{"formula": "Be1 O2 Zn1", "sg": "I-42d, #122", "case": "(100) plane strained biaxially by +0.5%", "xc": "HSE06", "computed lowest direct band-gap energy E_dir [eV]": 4.574}
{"formula": "Al1 Cu1 Hf1 Rh1", "sg": "F-43m, #216", "xc": "RPA@r2SCAN", "enthalpy of formation [eV atom⁻¹]": -0.62}
{"formula": "C5 Mo2 Si2 Ti1", "sg": "R3m, #160", "case": "(0001) plane strained biaxially by +1%", "xc": "PBEsol", "cell volume per atom [Å3/atom]": 11.8}
{"formula": "Al1 Be1 Cu1 Se3", "sg": "Cm, #8", "xc": "PBEsol", "remark": "doubtful", "hole effective mass m_h* harmonically averaged over directions [mₑ]": 0.831}
{"formula": "Be3ZnAt8", "sg": "C2", "xc": "optB86b-vdW", "remark": "doubtful: it includes the strain energy of another functional's geometry", "mixing enthalpy with respect to Ibam BeAt2 and Ibam ZnAt2 [meV atom⁻¹]": 4.332}
{"formula": "Nb3 Pt2 V3", "sg": "Pmm2, #25", "case": "in the unit cell of Ta3Nb3Pt2", "xc": "HSE06", "computed VBM–CBM gap [eV]": 0.00}
{"formula": "Br2 Cl2 Rb2 Zn1", "sg": "I4/mmm, #139", "xc": "MACE-MPA-0 (machine-learned potential)", "remark": "without LO-TO splitting", "highest Γ-point phonon frequency [1/cm]": 179}
{"formula": "Au1 Cl1 Cs2", "sg": "R3m, #160", "xc": "PBEsol", "remark": "without LO-TO splitting", "highest Γ-point phonon frequency [1/cm]": 113}
{"formula": "Ga1 Ni1 P1", "sg": "F-43m, #216", "xc": "r2SCAN+rVV10", "average DOS within approximately ±0.2 eV of the Fermi level [states/eV per atom]": 0.273, "Fermi velocity averaged over the Fermi surface [10⁵ m/s]": 6.157, "polarization-averaged intraband plasma energy [eV]": 4.584, "ρ_0λ averaged over transport directions [10⁻¹⁶ Ω m²]": 15.36}
{"formula": "TlBiS2 (thallium bismuth sulfide)", "sg": "R-3m, #166", "case": "under 0.5 GPa pressure", "xc": "PBEsol", "lowest Γ-point phonon frequency excluding acoustic modes (imaginary reported as negative) [1/cm]": 45.29}
{"formula": "Cs1 H2 N1", "sg": "Cm, #8", "case": "(100) plane strained biaxially by +2%", "xc": "r2SCAN+D3(BJ)", "lowest Γ-point phonon frequency excluding acoustic modes (imaginary reported as negative) [1/cm]": 44.84, "mean electronic dielectric constant ε_∞": 2.733, "isotropically averaged refractive index n(λ → ∞)": 1.653}
{"formula": "Al4 As3 Ga2 P3", "sg": "P3m1, #156", "xc": "PBEsol", "hole effective mass m_h* harmonically averaged over directions [mₑ]": 0.305, "G_H [GPa]": 42.68, "VRH Young's modulus [GPa]": 108.3, "elastic modulus C11 [GPa]": 140.5, "elastic modulus C12 [GPa]": 52.45}
{"formula": "Rh2SnPb3", "sg": "Pn-3m", "xc": "PBEsol", "cell volume per atom [Å3/atom]": 23.0}
{"formula": "Ta2WTi", "sg": "Fm-3m", "xc": "PBEsol", "resistivity ρ at 300 K [μΩ cm]": 18.4}
{"formula": "3R delafossite YCuO2", "case": "-1% uniaxial deformation along [11-20]", "xc": "optB88-vdW", "computed VBM–CBM gap [eV]": 2.75, "experiment": "unstrained YCuO2 (phase not stated): optical gap = 3.5 eV"}
{"formula": "Cd3 S5 Te1 Zn3", "sg": "P3m1, #156", "xc": "revPBE0", "computed VBM–CBM gap [eV]": 1.24}
{"formula": "Al3 As2 P1", "sg": "I-4m2, #119", "xc": "PET-OMat-S (machine-learned potential)", "compression modulus [GPa]": 72}
{"formula": "Cd3 S2 Se4 Zn3", "sg": "P3m1, #156", "xc": "HSE06", "enthalpy of formation [eV atom⁻¹]": -0.81}
{"formula": "O6 Se1 Sn1 Sr1", "sg": "P312, #149", "case": "in the unit cell of SrSnTeO6", "xc": "r2SCAN", "mean nearest-neighbor separation [angstrom]": 1.953, "⟨d_NN⟩ (Se site, 6-fold coordination) [angstrom]": 1.838}
{"formula": "Al1 La1 S6 Sb2", "sg": "R3m, #160", "xc": "r2SCAN+D3(BJ)", "remark": "without LO-TO splitting", "highest Γ-point phonon frequency [1/cm]": 346}
{"formula": "As1 Cl1 Sr2", "sg": "R-3m, #166", "xc": "SevenNet-l3i5 (machine-learned potential)", "compression modulus [GPa]": 31}
{"formula": "Ni1 O6 Se1 Sr1", "sg": "P312, #149", "xc": "HISS+SOC", "elastic modulus C33 [GPa]": 175.0, "elastic modulus C44 [GPa]": 52.09, "Poisson's ratio (Hill)": 0.280, "aggregate compressional wave velocity V_P [km s⁻¹]": 6.753, "polycrystalline transverse sound velocity [km s⁻¹]": 3.733, "Θ_D (elastic) [K]": 542.0}
{"formula": "FeB-type manganese monoboride", "case": "(100) plane strained biaxially by +1%", "xc": "HSE06", "remark": "doubtful", "cell volume per atom [Å3/atom]": 9.5, "experiment": "unstrained MnB (Pnma): volume = 8.58 Å³/atom (diffraction)"}
{"formula": "Al1 Ta8", "sg": "I4/mmm, #139", "case": "(001) plane strained biaxially by -0.5%", "xc": "HSE06", "computed VBM–CBM gap [eV]": 0.00}
{"formula": "Cu2 Mg3 Sr1", "sg": "P6/mmm, #191", "xc": "r2SCAN", "ρ_calc [g/cm3]": 3.596, "mean nearest-neighbor separation [angstrom]": 2.855, "lattice parameter a [angstrom]": 6.051, "length of lattice vector c [angstrom]": 4.188, "⟨d_NN⟩ (Cu site, 6-fold coordination) [angstrom]": 2.727}
{"formula": "Ge1 Ni2 Pd1 Si2", "sg": "P4mm, #99", "xc": "HSE06", "computed VBM–CBM gap [eV]": 0.00}
{"formula": "Ca2Ag", "sg": "I4/mmm", "xc": "r2SCAN", "average DOS within approximately ±0.2 eV of the Fermi level [states/eV per atom]": 0.830, "Fermi velocity averaged over the Fermi surface [10⁵ m/s]": 4.644, "polarization-averaged intraband plasma energy [eV]": 4.893, "ab-plane unscreened plasma frequency [eV]": 4.840, "unscreened plasma frequency along c [eV]": 4.997, "ρ_0λ averaged over transport directions [10⁻¹⁶ Ω m²]": 13.46}
{"formula": "ordered Zn0.5Hg0.5Te", "sg": "P3m1, #156", "case": "(11-20) plane strained biaxially by -3%", "xc": "SevenNet-l3i5 (machine-learned potential)", "remark": "without LO-TO splitting", "highest Γ-point phonon frequency [1/cm]": 174}
{"formula": "SeAsPO6F2", "sg": "P3", "xc": "rVV10", "cell volume per atom [Å3/atom]": 13.9}
{"formula": "Ge1 Y1 Zn2", "sg": "P4/mmm, #123", "case": "under biaxial strain of +2.4% in the (001) plane, other dimensions fixed", "xc": "MN12-SX", "computed VBM–CBM gap [eV]": 0.00}
{"formula": "Ni1 Ru3 Y2", "sg": "R-3m, #166", "xc": "PET-OMat-S (machine-learned potential)", "enthalpy of formation [eV atom⁻¹]": -0.34}
{"formula": "Ga1 Mg1 Y1 Zn2", "sg": "I-4m2, #119", "xc": "HSE06", "cell volume per atom [Å3/atom]": 19.6}